{"compound": "4H-GaSe", "system": "Si_Ga defect (site 2 of 4), 1/24 substitution", "method": "HSE06+D3(BJ)", "remark": "doubtful", "calculated largest energy gap near the Fermi level [eV]": 1.536, "experiment": "GaSe (P63mc): band gap = 3.0 eV (film, 2 layers, 77 K, scanning tunnelling spectroscopy)"}